DFT results

Crystal; Symmetry; Case; Functional; Remark; Result; experiment
MnFePd; P3m1, no. 156; -; SevenNet-0 (machine-learned potential); -; "C44 51.99 GPa; ν_VRH 0.342; longitudinal acoustic velocity (polycrystalline average) 5.497 km s⁻¹; v_t (polycrystal) 2.692 km s⁻¹; Debye temperature derived from elastic moduli 385.7 K"; -
GdFeAl; Amm2, no. 38; -; PBE+U; -; magnetic moment 2.19 μ_B/atom; GdFeAl (P63/mmc): saturation moment per atom = 2.06 μB
HfRuTi2O8; P2, no. 3; -; PBE; -; enthalpy of formation -2.53 eV atom⁻¹; -
wurtzite beryllium selenide; -; +3% biaxial strain in the (0001) plane; PBE; -; V/N 18.3 Å³/atom; -
HfTa3C4; C2/m, no. 12; -; PBE; -; enthalpy of formation -0.76 eV atom⁻¹; -
Pb2SnTiO6; P4mm, no. 99; -; LDA; -; calculated E_g 1.58 eV; -
HfTi3O8; I-42m, no. 121; -; MACE-MPA-0 (machine-learned potential); -; V/N 10.6 Å³/atom; -
InCl3 (indium(III) chloride); P-3m1, no. 164; at 12 GPa; LDA; -; V/N 20.1 Å³/atom; -
Sn2HfZrO6; P4/mmm; on the lattice of Pb2HfZrO6; r2SCAN; doubtful; electron band mass 0.27 m0; -
HfSi2O6; C2, no. 5; -; r2SCAN; -; V/N 15.1 Å³/atom; -
MgAg; Pm-3m, no. 221; on the lattice of YAg; r2SCAN; -; "mean NN distance 3.142 Å; mean bond length between the Mg site and its 8 nearest neighbours 3.142 Å"; -
YIn2AlO6; R3, no. 146; +0.8% uniaxial strain along [0001]; AM05; -; "direction-averaged hole mass m_h (harmonic mean) 2.271 m0; strain energy per atom 0.372 meV/atom; uniaxial stress (tension positive) 1.476 GPa"; -
LiTaO3; Pnma; -; PBEsol; -; relative total energy (Cmcm phase taken as zero) -88.74 meV/atom; -
Al2GaP2As; Imm2, no. 44; -; PET-MAD-S 1.6 (machine-learned potential); -; V/N 21.2 Å³/atom; -
WReS3Te; P3m1; -; r2SCAN+rVV10; -; density of states N(E) averaged over approximately E_F ± 0.2 eV 0.340 states/eV per atom; -
cubic PTO; -; -; SevenNet-l3i5 (machine-learned potential); -; V/N 12.5 Å³/atom; PbTiO3 (P4mm): volume = 12.62 Å³/atom (298 K, diffraction)
WMoS2Se2; P-6m2, no. 187; +2% uniaxial strain along [1-100]; PBE+D3(BJ); -; V/N 18.8 Å³/atom; -
Sc2Pb; P6_3/mmc, no. 194; -; PET-MAD-S 1.6 (machine-learned potential); -; V/N 23.4 Å³/atom; -
BaCeO2F2; R3m, no. 160; -; PBE; -; "lattice parameter along the a axis 4.107 Å; lattice parameter c 20.86 Å; density ρ 5.680 g/cm3; mean NN distance 2.356 Å; shortest center-to-vertex distance in the O coordination polyhedron 2.059 Å; maximum distance from O to its first-shell neighbors 2.916 Å"; -
LiH2N; I-4; -; PBE+D3(BJ); -; "lowest optical phonon frequency at Γ (imaginary shown as negative) 125.7 cm^-1; ⟨ε_∞⟩ 2.788; long-wavelength refractive index n_∞ averaged over polarisation directions 1.670; birefringence (n_e − n_o) 0.016"; -
Gd2GeSi; Amm2, no. 38; +1.6% biaxial strain in the (001) plane; PBE; -; magnetic moment 3.62 μ_B/atom; -
Na2Pt; P6_3/mmc, no. 194; -; PBE; -; lowest optical phonon frequency at Γ (imaginary shown as negative) -31.52 cm^-1; -
NbMo2; I4/mmm; -; PET-OMAD-S (machine-learned potential); -; enthalpy of formation -0.10 eV atom⁻¹; -
H2TiWO6; R3; -; PBEsol; -; V/N 8.4 Å³/atom; -
Pt2Ni2GeSi3; Pm, no. 6; -; PET-OMat-S (machine-learned potential); without LO-TO splitting; highest Γ-point phonon frequency 382 cm^-1; -
MnPtNi6; P4/mmm, no. 123; -; PBEsol; -; "density of states N(E) averaged over approximately E_F ± 0.2 eV 1.532 states/eV per atom; degree of spin polarisation around E_F -34.13 %; maximum local spin moment 2.984 Bohr magnetons"; -
S (sulphur); P3_121, no. 152; -; LDA; doubtful: it relaxed to a cell whose proportions differ from the given one's by over 8%; V/N 20.7 Å³/atom; S (Fddd): volume = 25.32 Å³/atom (diffraction)
Ge3Si7; Cm; -2.4% uniaxial strain along [010]; GFN1-xTB (tight binding); -; "strain energy per atom 4.989 meV/atom; uniaxial stress (tension positive) -2.968 GPa"; -
NbMoRu6; P-6m2, no. 187; -; MACE-MPA-0 (machine-learned potential); -; V/N 14.7 Å³/atom; -
Cd8S5Se3; P3m1, no. 156; -; Stillinger-Weber (force field); -; V/N 25.9 Å³/atom; -
MgCdSSe; R3m, no. 160; +2.25% uniaxial strain along [11-20]; PBEsol; -; calculated E_g 1.51 eV; -
SnGe3S2Se2; Pm, no. 6; +1.2% uniaxial strain along [010]; PBEsol0; -; calculated E_g 1.96 eV; -